barium lanthanum iridium oxide (Ba$_{2}$LaIrO$_{6}$) [Fm$\bar{3}$m] by DFT-PBE => magnetization M 0.20 Bohr magnetons per atom
L12 PtNi$_{3}$ by DFT-PBEsol => DOS within ~0.2 eV of E$_{F}$ 1.628 states/eV per atom, DOS spin polarization near E$_{F}$ -64.36 %, G$_{VRH}$ 102.4 GPa, Young's modulus E in the Hill approximation 268.4 GPa, C$_{11}$ 319.9 GPa, C$_{12}$ 194.3 GPa
Mg-Ag compound MgAg [P3m1] by EAM (force field) => C$_{44}$ 15.86 GPa, ν$_{VRH}$ 0.355, longitudinal wave velocity of the polycrystalline aggregate 3.939 km/s, aggregate shear-wave velocity V$_{S}$ 1.867 km/s, θ$_{D}$ from the mean sound velocity 231.9 K
InAl4P5 [R3m] by DFT-PBEsol => electron effective mass m* 0.33 m0
La-Pd-In compound LaPdIn [P$\bar{6}$2m] by DFT-PBE => cell volume per atom 24.5 Å3/atom
HfZr$_{2}$CN$_{2}$ [I4/mmm] by SevenNet-l3i5 (machine-learned potential) => C$_{44}$ 119.7 GPa, ν$_{VRH}$ 0.267, longitudinal wave velocity of the polycrystalline aggregate 6.973 km/s, aggregate shear-wave velocity V$_{S}$ 3.933 km/s, θ$_{D}$ from the mean sound velocity 562.1 K
Ga$_{7}$P$_{6}$As [Imm2], uniaxial strain ε = -1% along [100] by DFT (LDA) => calculated smallest direct gap 1.222 eV
Pd2NiPtGe4 [Pm] by SevenNet-0 (machine-learned potential) => G$_{VRH}$ 19.86 GPa, Young's modulus E in the Hill approximation 56.57 GPa, ν$_{VRH}$ 0.424, longitudinal wave velocity of the polycrystalline aggregate 3.895 km/s, aggregate shear-wave velocity V$_{S}$ 1.416 km/s, θ$_{D}$ from the mean sound velocity 190.5 K
La-Al-Pb compound LaAl$_{2}$Pb$_{2}$ [P$\bar{3}$m1] by DFT-PBE => density 6.958 g cm⁻³, ⟨d$_{NN}$⟩ 2.974 angstrom, length of lattice vector a 4.943 angstrom, c-axis lattice parameter 6.848 angstrom, ⟨d$_{NN}$⟩ (Pb site, 4-fold coordination) 2.888 angstrom
CdO [F-43m] by DFT-HSE06 => calculated smallest direct gap 0.995 eV; vs lab value: CdO (Fm-3m): smallest direct gap = 2.26 eV (polycrystal, optical, degenerate n-type, annealed at 900 C, Burstein shifted, photocurrent spectroscopy)
α-quartz silica, uniaxial strain ε = -2% along [0001] by AM05 => strain energy 1.695 meV/atom, σ$_{uniaxial}$ (tensile > 0) -2.241 GPa
BiCoO$_{3}$ (bismuth cobaltite) [Pnma] by PBE+U => enthalpy of formation -1.42 eV per atom
ordered Cd$_{0.5}$Hg$_{0.5}$Cl$_{2}$ [C2/m] by PET-OMAD-S+D3(BJ) (machine-learned potential) => enthalpy of formation -0.93 eV per atom
Ge5Si [P3m1], +1.5% biaxial strain in the (11-20) plane by DFT-PBEsol => cell volume per atom 22.8 Å3/atom
ordered SnS$_{1.5}$Se$_{0.5}$ [P3m1], (0001) biaxial strain, ε = -3.6% by PBE+D3(BJ) (remark: doubtful: the gap is so narrow that the bands may be inverted) => electron effective mass m* 0.32 m0
1T-ferrous chloride by rev-vdW-DF2 => DOS within ~0.2 eV of E$_{F}$ 0.807 states/eV per atom, mean carrier speed at the Fermi energy 1.469 10⁵ m/s, DOS spin polarization near E$_{F}$ -100 %, maximum local spin moment 3.498 Bohr magnetons; vs lab value: FeCl2 (hexagonal, R-3m): ordered moment = 4.4 μB (for Fe, neutron diffraction)
rutile NiF2 [P42/mnm], +2.4% biaxial strain in the (001) plane, other dimensions held by LAK => magnetization M 0.00 Bohr magnetons per atom
wurtzite zinc selenide by PBE+D3(BJ) => G$_{VRH}$ 26.76 GPa, Young's modulus E in the Hill approximation 70.30 GPa, C$_{11}$ 100.9 GPa, C$_{12}$ 49.47 GPa, C$_{13}$ 35.55 GPa; vs lab value: ZnSe (F-43m): shear modulus = 29 GPa (polycrystal, 298 K), Young's modulus = 67 GPa (polycrystal, standard CVD)
ZnO (zinc oxide) [F$\bar{4}$3m] by PBE+D3(BJ) => density 5.607 g cm⁻³, ⟨d$_{NN}$⟩ 1.985 angstrom, length of lattice vector a 4.585 angstrom, shortest Zn nearest-neighbor distance 1.985 angstrom; vs lab value: a = 4.47 Å (zinc-blende); ZnO (hexagonal, P63mc): density = 5.66 g/cm³
rutile vanadium dioxide by DFT (LDA) => cell volume per atom 9.3 Å3/atom; vs lab value: volume = 9.77 Å³/atom (diffraction)
AlBNP [P$\bar{6}$m2], shear strain of +4.5% between the [1$\bar{1}$00] and [11$\bar{2}$0] directions by PBE+D3(BJ) => strain energy 12.38 meV/atom, tangential stress 6.297 GPa
Hg2Zn2S3Se [P3m1] by DFT-r2SCAN => C$_{33}$ 126.1 GPa, C$_{44}$ 18.70 GPa, ν$_{VRH}$ 0.344, longitudinal wave velocity of the polycrystalline aggregate 3.788 km/s, aggregate shear-wave velocity V$_{S}$ 1.847 km/s, θ$_{D}$ from the mean sound velocity 215.9 K
CuAsSe$_{2}$ [P$\bar{4}$m2] by DFT (LDA) (remark: doubtful: it includes the strain energy of another functional's geometry) => enthalpy of formation 0.02 eV per atom; vs lab value: CuAsSe2 (phase not stated): formation enthalpy = -73.8 kJ/mol (298 K, EMF)
Ge$_{2}$Si$_{9}$C [P3m1], +1.6% equibiaxial strain in (0001), other strain components zero by GFN1-xTB (tight binding) => DOS within ~0.4 eV of E$_{F}$ 0.169 states/eV per atom, strain energy 7.539 meV/atom, ⟨σ$_{∥}$⟩ (tension positive) 3.437 GPa
Ge$_{4}$S$_{2}$SeTe [Pm], (001) biaxial strain, ε = +2% by rev-vdW-DF2 => cell volume per atom 24.4 Å3/atom
Rh-Co-Ni compound RhCo$_{4}$Ni [P3m1], at 2 GPa by DFT-PBE => DOS within ~0.2 eV of E$_{F}$ 1.195 states/eV per atom, DOS spin polarization near E$_{F}$ -49.36 %, maximum local spin moment 1.714 Bohr magnetons
Co4Cu3Al7 [P3m1], -0.8% uniaxial strain along [11-20] by EAM (force field) (remark: doubtful: it relaxed to a cell whose proportions differ from the given one's by over 8%) => strain energy 0.239 meV/atom, σ$_{uniaxial}$ (tensile > 0) -0.693 GPa
InBPSb [Pmm2] by DFT (LDA) => cell volume per atom 20.7 Å3/atom
tin hafnium nitride (SnHf$_{5}$N$_{8}$) [R$\bar{3}$m] by HSE06@PBE => calculated smallest direct gap 2.769 eV
HfSiC$_{2}$ [R3m] by mBJ => calculated electronic band gap 1.95 eV
Zr2GeSiS2 [P-4m2] by BLYP => cell volume per atom 18.6 Å3/atom
Ca2TiSiO6 [Fm-3m], +1.5% biaxial strain in the (001) plane by PET-OMat-S (machine-learned potential) => strain energy 5.106 meV/atom, ⟨σ$_{∥}$⟩ (tension positive) 5.107 GPa